compound; symmetry; method; result; experiment
Sr2BeTiO5; Imma, #74; HSE06 hybrid DFT; theoretical direct band gap 3.26 eV; -
LiCr4Tc(CO)20(C2HNF2)3(CN)F2; P1, #1; HSE06 hybrid DFT; theoretical direct band gap 3.54 eV; -
ZnAl2As2Te; Cmc21, #36; HSE06 hybrid DFT; theoretical direct band gap 2.34 eV; -
LuPuO4; Fddd, #70; HSE06 hybrid DFT; theoretical direct band gap 2.28 eV; -
InAlP2; I-42d, #122; HSE06+D3; "theoretical direct band gap 2.29 eV; theoretical band gap with SOC 2.27 eV; density ρ 3.83 g/cm^3; signed distance to the hull of all other phases (positive above) -2 meV atom⁻¹"; Al0.5In0.5P (alloy, F-43m): smallest direct gap 2.69 eV (film, 5 K), smallest direct gap 2.61 eV (film, 6e+17 carriers per cm³, p-type cladding layer in laser structure, photoreflectance)
La3YTe6; R3, #146; HSE06 hybrid DFT; "theoretical direct band gap 2.34 eV; theoretical band gap with SOC 1.92 eV"; -
In4Se3 (tetraindium triselenide); Pnnm, #58; HSE06 hybrid DFT; theoretical direct band gap 0.62 eV; band gap 0.64 eV (orthorhombic, direct)
AgTaTeO6; P312, #149; HSE06 hybrid DFT; "theoretical direct band gap 3.05 eV; theoretical band gap with SOC 2.46 eV; density ρ 6.64 g/cm^3; signed distance to the hull of all other phases (positive above) 11 meV atom⁻¹"; -
In3AsTe3; Cm, #8; r2SCANh; "theoretical direct band gap 0.49 eV; density ρ 5.57 g/cm^3; signed distance to the hull of all other phases (positive above) 12 meV atom⁻¹"; -
Ba8Ru7O24; P3m1, #156; HSE06 hybrid DFT; theoretical direct band gap 0.97 eV; -
In8W7Se14S8; P-6, #174; HSE06 hybrid DFT; "theoretical direct band gap 0.91 eV; theoretical band gap with SOC 0.60 eV"; -
Ba3SrTe4; Pm-3m, #221; HSE06+D3; "theoretical direct band gap 2.22 eV; theoretical band gap with SOC 1.92 eV; density ρ 5.26 g/cm^3; signed distance to the hull of all other phases (positive above) 18 meV atom⁻¹"; -
KMg2HTe2; P4/mmm, #123; r2SCAN+rVV10; theoretical direct band gap 2.28 eV; -
LuMgAlO4; Pnma; HSE06 hybrid DFT; "theoretical direct band gap 5.53 eV; density ρ 6.93 g/cm^3; signed distance to the hull of all other phases (positive above) 150 meV atom⁻¹"; -
BeSiB2As4; I-4; HSE06 hybrid DFT; "theoretical direct band gap 1.60 eV; theoretical band gap with SOC 1.35 eV"; -
beta-sodium gallate; -; HSE06 hybrid DFT; "theoretical direct band gap 4.66 eV; theoretical band gap with SOC 4.66 eV"; -